Simulation summary

Li3MgGa2 [P63/mmc, No. 194] by DFT (r2SCAN) => volume 17.2 Å³ per atom
TiOF [Pmn21, No. 31] by rev-vdW-DF2 => volume 11.6 Å³ per atom
Mg2SiO4 [Cmc21, No. 36] by DFT (r2SCAN) => volume 8.7 Å³ per atom; vs experimental value: Mg2SiO4 (Pnma): volume 10.34 Å³/atom (diffraction)
LiLaNdSbO6 [P-1, No. 2] by DFT (r2SCAN) => volume 12.7 Å³ per atom
NbVInC [P-3m1] by DFT (PBEsol) => volume 14.3 Å³ per atom
CuGaGeS4 [I-4, No. 82] by hybrid DFT (HSE06) => volume 20.5 Å³ per atom
Yb2FeS4 [Fd-3m, No. 227] by DFT (r2SCAN) => volume 22.7 Å³ per atom; vs experimental value: volume 22.73 Å³/atom (diffraction)
Sr2MgWO6 [I4/m, No. 87] by r²SCAN+U => volume 12.4 Å³ per atom